Crystal	Space group	Theory	Atomic volume [Å³ per atom]	experimental value
orthorhombic Ba6Y6RhPd24Zn8	Amm2	r2SCAN meta-GGA	20.2	-
tetragonal copper aluminum oxide (CuAlO2)	I-4m2	r2SCAN meta-GGA	12.5	CuAlO2 (R-3m): volume = 10.04 Å³/atom (diffraction)
rhombohedral gallium titanium oxide (GaTi21O11)	R3m	r2SCAN meta-GGA	12.2	-
rhombohedral YNi3Ga9 intermetallic	R32	r²SCAN+U	15.7	-
orthorhombic terbium tungsten nitride (TbWN3)	Iba2	r2SCAN meta-GGA	13.5	-
orthorhombic bismuth selenide (BiSe)	Cmcm	r²SCAN+rVV10	27.1	BiSe (Fm-3m): volume = 26.87 Å³/atom (diffraction)
hexagonal Sr2CuZn intermetallic	P6_3/mmc	r²SCAN+rVV10	32.2	-
hexagonal La	P6_3/mmc	r²SCAN+rVV10	37.6	La (Fm-3m): volume = 37.13 Å³/atom (diffraction)